First-principles data

* Na₂CdO₂ (P2₁2₁2₁): r2SCAN density 4.47 g/cm³, energy above competing phases 13 meV/atom, cohesive energy 3.12 eV/atom
* BaLaMgRuO6 (F-43m): r2SCAN volume 12.6 Å³ per atom
* LaOI (P4/nmm): vdW-DF-cx magnetic moment 0.00 μB per atom
* ZnGaBS₄ (I4̄): r2SCANh calculated band gap 3.71 eV
* AgP4Br (P-1): r2SCAN volume 23.0 Å³ per atom
* Y2Pd2Pb (P4/mbm): PBE density 8.68 g/cm³, energy above competing phases -39 meV/atom, cohesive energy 4.59 eV/atom, states at Fermi level 0.57 per eV per atom
* AuI (P3̄1m): r2SCAN+rVV10 magnetic moment 0.00 μB per atom
* Zr₃Ni₄Sb₄ (I4̄2m): PBE formation energy -0.66 eV per atom
* Ba₂FeF₆ (I4/mmm): r2SCAN+U density 5.34 g/cm³, energy above competing phases 8 meV/atom
* MoBr₄ (P2/c): r2SCAN+rVV10 formation energy -0.65 eV per atom; vs measured: MoBr4 (phase not stated): formation enthalpy -76.8 kcal/mol (298 K)
* MnVO3F3 (R3): PBEsol density 3.90 g/cm³
* Tl₂PdRuCl₆ (Fm3̄m): r2SCAN+rVV10 volume 23.6 Å³ per atom
* Ca2FeOsO6 (P21/m): r2SCAN formation energy -2.22 eV per atom
* Y3Mg3Al2Si (P-62m): r2SCAN density 3.37 g/cm³, energy above competing phases 65 meV/atom, cohesive energy 3.66 eV/atom, states at Fermi level 0.62 per eV per atom
* La₄YS₄Cl (C2/m): r2SCAN density 5.48 g/cm³, energy above competing phases 34 meV/atom, cohesive energy 5.57 eV/atom, states at Fermi level 0.58 per eV per atom
* NiAl3 (Pnma): PBE formation energy -0.41 eV per atom; vs measured: formation enthalpy -36 kcal/mol (orthorhombic, 298 K)
* Co₂V₂O₇ (C2/m): r2SCAN+U density 4.37 g/cm³, energy above competing phases 182 meV/atom
* Dy2CdS4 (Fd-3m): r2SCAN+rVV10 (remark: 4f moments left out) magnetic moment 0.00 μB per atom
* WP2 (C2/m): r2SCAN volume 14.7 Å³ per atom; vs measured: volume 14.60 Å³/atom (diffraction)
* MgSn (Fm3̄m): r2SCAN formation energy 0.14 eV per atom
* RbAuS3 (C2/m): r2SCAN+rVV10 formation energy -0.52 eV per atom
* CaEu2UN4 (I4/mmm): r2SCAN volume 15.7 Å³ per atom
* Na₅Mn₆Pd₁₂O₃₆ (P2/m): r2SCAN+U (remark: the magnetic order is undecided) largest atomic moment 3.38 μB, magnetisation 0.34 T
* CmBO₃ (P2₁/m): HSE06 formation energy -3.04 eV per atom